DFT results

Compound; Symmetry; System; Theory; Remark; Result; experiment
B3 Ga2 N2 P3; #8; -; GGA-PBEsol; -; density of states within about 0.4 eV of the Fermi energy 0.148 states/eV per atom; -
W2CoB2; Immm; (100) surface, 4.7 Å film; GGA-PBEsol; -; "mean NN distance 2.047 Å; film thickness (nucleus to nucleus) 3.085 Å; closest atom–atom distance 1.814 Å"; -
Al1 Co1 Cu1; #216; (110) surface plane, 3.9 Å thick layer; r²SCAN; -; magnetic moment 0.45 Bohr magnetons per atom; -
copper (Cu); -; -; LAK; -; atomic volume 12.3 Å^3/atom; volume = 11.81 Å³/atom (diffraction)
Au3 Ga1 In2 Sb2; #25; -; GGA-PBEsol; doubtful: it includes the strain energy of another functional's geometry; mixing energy relative to Au₃In₃Sb₂ and Au₃Ga₃Sb₂ in the Pmm2 structure 5.717 meV atom⁻¹; -
iridium (Ir); -; -; SCAN; -; atomic volume 13.8 Å^3/atom; volume = 14.15 Å³/atom (diffraction)
Co1 Fe5 Ni2 Pt2; #25; -; EAM (force field); -; compression modulus 160 GPa; -
ordered In₁.₅Ga₀.₅S₃; #146; -; GGA-PBEsol; -; "cell length a 6.463 Å; c 17.33 Å"; -
Ca1 Mg1 O4; #14; (001) surface plane, 5.2 Å thick layer; GGA-PBE; -; VBM depth below vacuum 4.56 eV; -
Sr2N; R-3m; (11-20) surface, 5.7 Å film; GGA-PBE; -; WF 2.26 eV; -
Au1 La1; #63; neutral interstitial B (Bᵢ), (001)-oriented, in-plane biaxial strain of -0.5%, supercell size 24 atoms; GGA-PBEsol; -; displacement d_max of the most displaced host atom 0.173 Å; -
dicalcium nitride (Ca₂N); #166; (11-20) surface plane, 5.3 Å thick layer; r²SCAN; -; WF 2.36 eV; Ca2N (R-3m): work function = 3.5 eV (photoemission)
1T-tantalum diselenide; #164; Ti incorporated on the Ta sublattice (Ti_Ta), -3% biaxial strain in the (0001) plane, 1/9 doping; PBE+D3(BJ); -; density of states within about 0.4 eV of the Fermi energy 0.458 states/eV per atom; -
indium phosphide (InP); -; -; HSE03; -; calculated bandgap 1.04 eV; band gap = 1.29 eV (zincblende, 300 K)
ordered In₀.₅Ga₀.₅As₀.₅Sb₀.₅; #156; (11-20) surface plane, 8.7 Å thick layer; GGA-PBE; -; surface formation energy 0.23 J m⁻²; -
ordered GeSe₀.₂₅S₀.₇₅; -; sheet; r²SCAN; -; electron affinity (EA) 3.07 eV; -
Fe2 Sc1 Ta1; #225; (110) surface plane, 6.4 Å thick layer; GGA-PBEsol; doubtful; surface formation energy 2.56 J m⁻²; -
Ge1 N4 Si2; #9; Sb incorporated on the Ge sublattice (Sb_Ge), 1 out of 4; GGA-PBE; -; "calculated largest energy gap near the Fermi level 1.368 eV; calculated ε(lowest unoccupied) − ε(highest occupied) 0.000 eV"; -
Hf1 O8 W3; #12; -; GGA-PBEsol; -; heat of formation -2.27 eV per atom; -
As5 Ga6 Sb1; #1; neutral Sb-on-As antisite (Sb_As) (site 3 of 5), 24-atom cell, chemical potentials of the pure elements; SevenNet-l3i5 (machine-learned potential); -; formation energy E_f 0.54 eV; -
Ge7Si3; R3m; -; HSE06@PBE; -; "calculated largest energy gap near the Fermi level 0.996 eV; calculated ε(lowest unoccupied) − ε(highest occupied) 0.996 eV"; -
Hf4 Ni4 Pb1 Si3; #215; -; SevenNet-0 (machine-learned potential); -; atomic volume 17.2 Å^3/atom; -
zirconia (ZrO₂); #137; (100) surface plane, 9.0 Å thick layer; GGA-PBEsol; -; calculated bandgap 3.02 eV; bulk ZrO2 (tetragonal, P42/nmc): band gap = 5.8 eV
Mo2 Nb2 W1; #12; (100) surface plane, 13.0 Å thick layer; DFT-LDA; -; surface formation energy 3.21 J m⁻²; -